Task: estimate the HSE06 result for CdSnGe2As4 (P1).
Answer: theoretical band gap 0.00 eV

Task: estimate the HSE06 result for ZnTe (R3m).
Answer: elastic constant C13 25.22 GPa, elastic constant C33 93.81 GPa, elastic constant C44 20.32 GPa, Poisson's ratio (Hill average) 0.283, longitudinal speed of sound in a polycrystal 3.790 km/s and transverse speed of sound in a polycrystal 2.083 km/s
When ZnTe (F-43m) is measured, the Poisson's ratio is 0.3 (isotropic average of measured elastic constants) and the longitudinal speed of sound is 3.8 km/s (298 K).

Q: What does rev-vdW-DF2 give for PtZr2HfSe8 (C2/m)?
A: The energy relative to the P2/m order is 35.53 meV/atom.

Task: estimate the BEEF-vdW result for NiCr4InSe8 (F-43m) (+2.25% axial strain along [001] at fixed cross-section).
Answer: density of states within about 0.4 eV of the Fermi level 0.486 states/eV per atom, spin polarisation near the Fermi level -10.89 % and largest spin moment on one atom 3.058 μB

Task: estimate the PBEsol result for MoTaC2 (P-6m2).
Answer: density of states within about 0.2 eV of the Fermi level 0.507 states/eV per atom, mean Fermi velocity 3.678 10⁵ m/s, shear modulus (Hill average) 191.3 GPa, Young's modulus (Hill average) 482.9 GPa, elastic constant C11 563.8 GPa and elastic constant C12 223.8 GPa

Q: What does PBE0-1/3 give for ordered Mg0.5Cd0.5O (P4/nmm)?
A: The theoretical smallest direct gap is 4.392 eV.

Task: estimate the vdW-DF2 result for V3Te4 (C2/m).
Answer: net moment 0.32 μB/atom

Task: estimate the HSE06+D3 result for C8H6BrN (P-1).
Answer: theoretical band gap 4.51 eV